Simulation summary

According to GFN1-xTB (tight binding), Si5C3 (No. 6) has a volume of 13.8 Å³ per atom.
When CuS (P63/mmc) is measured, the volume is 17.04 Å³/atom (diffraction). At the DFT-PBEsol level, copper(II) sulfide (No. 131) shows a volume of 17.5 Å³ per atom.
At the DFT-PBEsol level, Al2AsSb (Cm) (Cm order with 44% unlike pairs) shows a volume of 26.0 Å³ per atom.
At the rev-vdW-DF2 level, GaAlB2N4 (No. 156) shows a volume of 8.4 Å³ per atom.
At the MACE-MPA-0 (machine-learned potential) level, CoCuAl4 (P4/mmm) shows a volume of 15.5 Å³ per atom.
According to EAM (force field), CoNi5Al6 (No. 10) has a volume of 11.4 Å³ per atom.
According to AM05, Ga3AlPSb3 (No. 8) has a volume of 26.9 Å³ per atom.
According to DFT-PBEsol, TaMoO4 (P21/c) has a volume of 10.6 Å³ per atom.
At the rSCAN level, HfV3Si8 (No. 38) (-1.5% [001] uniaxial strain) shows a volume of 13.7 Å³ per atom.
At the DFT-PBEsol level, CdZnS2 (No. 160) shows a volume of 21.9 Å³ per atom.
According to PET-OMat-S (machine-learned potential), SrCu2O2 (No. 141) (+1% (001) biaxial strain) has a volume of 15.2 Å³ per atom.
According to PBE+D3(BJ), Cu2CdSnO4 (No. 12) (+1% (001) biaxial strain) has a volume of 14.6 Å³ per atom.
According to EAM (force field), Fe2PtNi9 (No. 123) (+1% [100] uniaxial strain) has a volume of 11.2 Å³ per atom.
According to DFT-PBEsol, TaNbC2 (No. 166) (+2.25% (0001) biaxial strain) has a volume of 11.3 Å³ per atom.
According to BLYP, ScBiGa2O6 (R3) has a volume of 12.6 Å³ per atom.
When unstrained Na2SO4 (Fddd) is measured, the volume is 12.67 Å³/atom (diffraction). At the PET-OMAD-S (machine-learned potential) level, thenardite (Na2SO4) (Fddd) (+3% biaxial strain in the (001) plane) shows a volume of 13.4 Å³ per atom.
At the PET-OMat-S (machine-learned potential) level, CdSnO2 (No. 129) (at 6 GPa) shows a volume of 18.7 Å³ per atom.
According to DFT-PBE, KScTi2O6 (No. 225) has a volume of 11.6 Å³ per atom.
At the Tersoff (force field) level, GeSi5 (No. 156) (+0.75% (0001) biaxial strain) shows a volume of 20.7 Å³ per atom.
According to DFT-PBE, Ta2NbWS8 (No. 10) has a volume of 19.4 Å³ per atom.
According to SevenNet-l3i5 (machine-learned potential), MgZnSc4O8 (No. 216) (-1.2% [001] uniaxial strain) has a volume of 12.2 Å³ per atom.
At the DFT-PBEsol level, W2MoO9 (No. 65) (+2.4% [010] uniaxial strain) shows a volume of 15.3 Å³ per atom.
At the DFT-PBE level, Au2AgIn (P-6m2) (at 0.5 GPa) shows a volume of 22.1 Å³ per atom.
According to MACE-MPA-0 (machine-learned potential), CdZn2Te3 (No. 186) has a volume of 32.1 Å³ per atom.